Calculated properties

According to PBEsol, Sr2HfSnO6 (space group C2/m) (at 4 GPa) has an atomic volume of 13.0 Å³/atom.
According to r²SCAN, InZnCuSb2 (space group Pmmm, no. 47) (at a pressure of 3 GPa) has an atomic volume of 21.9 Å³/atom.
At the MACE-MPA-0 (machine-learned potential) level, Ca2ZnO2Cl2 (space group I4/mmm) shows an atomic volume of 16.7 Å³/atom.
According to revPBE+D3(BJ)-ATM, ScSbO4 (space group I-4, no. 82) has an atomic volume of 24.0 Å³/atom.
According to PBEsol, scandium niobate (ScNbO4) (space group P-4m2, no. 115) has an atomic volume of 10.4 Å³/atom.
As measured, Ge (Fd-3m) has a volume of 22.64 Å³/atom (298 K, diffraction). According to rev-vdW-DF2, beta-tin Ge (space group I41/amd) has an atomic volume of 20.0 Å³/atom.
According to PBEsol, Hg2CdSeTe2 (space group P3m1, no. 156) has an atomic volume of 32.6 Å³/atom.
In experiments on Pd2Sr (Fd-3m), the volume is 19.77 Å³/atom (diffraction). According to RPBE, cubic Laves phase Pd2Sr has an atomic volume of 21.7 Å³/atom.
According to PBE, Pd4CoBa4Si5 (space group Cmcm, no. 63) has an atomic volume of 23.4 Å³/atom.
In experiments on Co2Y (Fd-3m), the volume is 15.65 Å³/atom (diffraction). At the MACE-MPA-0 (machine-learned potential) level, C15 Co2Y shows an atomic volume of 15.4 Å³/atom.
In the lab, CoB (Pnma) at ambient pressure shows a volume of 7.86 Å³/atom (diffraction). According to r²SCAN, CoB (space group Pnma) (at 5 GPa) has an atomic volume of 7.5 Å³/atom.
As measured, C (Fd-3m) has a volume of 5.67 Å³/atom (293 K, diffraction). According to GFN1-xTB (tight binding), carbon (C) (space group R-3m, no. 166) has an atomic volume of 8.7 Å³/atom.
At the LDA level, PbInTe (space group R-3m, no. 166) (at a pressure of 3 GPa) shows an atomic volume of 32.7 Å³/atom.
At the PBE level, AgYOSe (space group R3m, no. 160) shows an atomic volume of 19.4 Å³/atom.
According to MACE-MPA-0 (machine-learned potential), NiPtSi2 (space group Pmn2_1, no. 31) ((010) in-plane biaxial strain of +3%) has an atomic volume of 14.2 Å³/atom.
At the PET-MAD-S 1.6 (machine-learned potential) level, AgCu2Sb (space group F-43m) (at 2 GPa) shows an atomic volume of 16.3 Å³/atom.
At the PBEsol level, Ga2AlP2As (space group P3m1) shows an atomic volume of 21.0 Å³/atom.
As measured, HgSe (F-43m) at ambient pressure has a volume of 28.07 Å³/atom (diffraction). According to Stillinger-Weber (force field), zinc-blende mercuric selenide (at a pressure of 2 GPa) has an atomic volume of 27.1 Å³/atom.
According to PBE+U, CuMn2Sr2O5 (space group C2/m, no. 12) has an atomic volume of 13.7 Å³/atom.
Measurements on YNbO4 (C2/c) find a volume of 12.36 Å³/atom (diffraction). At the MACE-MPA-0 (machine-learned potential) level, yttrium niobate (YNbO4) (space group Cmmm, no. 65) shows an atomic volume of 13.8 Å³/atom.
According to PET-OMAD-S (machine-learned potential), NbHf2N3 (space group Cmmm, no. 65) has an atomic volume of 11.1 Å³/atom.
In the lab, GeTe (Fm-3m) shows a volume of 27.16 Å³/atom (diffraction). At the r²SCAN level, rock-salt germanium monotelluride (space group Fm-3m, no. 225) shows an atomic volume of 26.4 Å³/atom.
According to PBE, InTaScC (space group P-6m2, no. 187) (P-6m2 configuration, 33% heteroatomic pairs) has an atomic volume of 16.9 Å³/atom.
According to MACE-MPA-0 (machine-learned potential), PbBaH6 (space group R-3m, no. 166) has an atomic volume of 14.1 Å³/atom.